First-principles data

r2SCAN gives a (110) slab of SiGeO4 (space group I4_1md) (slab thickness = 6.5 Å) an ionization energy of 8.91 eV.
PET-OMAD-S (machine-learned potential) predicts that a (110) slab of zinc-blende SnGe (film thickness: 11.0 Å, termination: H) has a surface energy relative to the bulk and H2 molecules of 0.422 J/m².
RPBE gives Nb2TaCN2 (space group Immm) (remark: doubtful: it includes the strain energy of another functional's geometry) an energy of formation of -0.89 eV/atom.
PBE predicts that a selenium dopant on an arsenic site (next to 1 B) in Al2BAs3 (space group P3m1) (1/12 substitution) has a lattice constant a of 3.838 Å, a lattice constant c of 9.578 Å, a mean distance from the doped site to its nearest neighbour of 2.182 Å and a change in volume per atom of -0.214 %.
BLYP+D3 gives a neutral oxygen-site vacancy in spinel magnesium orthogermanate (28 atoms per supercell, pure elements as reference) (remark: doubtful: it includes the strain energy of another functional's geometry) a defect formation energy of 4.51 eV.
PBEsol gives cubic caesium manganese fluoride (space group Pm-3m) a largest spin moment on one atom of 4.152 μB. In the lab, CsMnF3 (Pm-3m) shows an ordered moment of 4.77 μB (for Mn, 10 K, neutron powder diffraction).
rev-vdW-DF2 gives a 2D form of Ge2SeS (space group Pmc2_1) (layer count 2) a cleavage energy of 0.49 J/m2.
RPBE predicts that a (111) film of Ni3Ga (about 8 Å thick) has a work function of 4.41 eV.
rev-vdW-DF2 predicts that Ge4Se3Te (space group Cmc2_1) has a lattice constant a of 7.967 Å, a lattice constant b of 8.869 Å, a lattice constant c of 11.27 Å, a density of 5.462 g/cm³, a mean distance to the nearest neighbour of 2.608 Å and a mean spacing of the layers of 5.637 Å.
PBE gives a germanium dopant on an aluminum site (next to 2 Ag, 6 Al and 4 Cu) in Al2CuAg (space group P2/m) ((001) biaxial strain ε∥ = +2.4% (ordered-cell indexing), 12.5% Ge) a density of states within about 0.4 eV of the Fermi level of 0.346 states/eV per atom.
r2SCAN gives a neutral antimony-site vacancy (site 2 of 2) in Ga4PAsSb2 (space group P1) (supercell of 32 atoms) a mean outward shift of the defect site's first shell of neighbours of -0.332 Å and a largest shift of a host atom of 0.941 Å.
PBEsol predicts that a (110) slab of chalcopyrite BeSiAs2 (space group I-42d) (slab thickness = 3.8 Å) has an electron affinity of 4.40 eV.
PET-MAD-S 1.6+D3(BJ) (machine-learned potential) gives a 2D form of WSTe (space group P6_3mc) (layer count 2) a cleavage energy of 0.51 J/m2.
HSE06 predicts that β-moly disilicide has a calculated smallest direct gap of 1.081 eV.
PBE predicts that a (010) slab of CoFeB (space group Ima2) (slab thickness = 10.1 Å) has a density of states within about 0.2 eV of the Fermi level of 0.827 states/eV per atom, a spin polarisation near the Fermi level of -44.10 % and a largest spin moment on one atom of 2.563 μB.
LDA gives a gallium dopant on a silicon site in NiCo3Si8 (space group Pm-3m) (1/16 substitution) (remark: doubtful: it includes the strain energy of another functional's geometry) a substitution energy of 0.60 eV.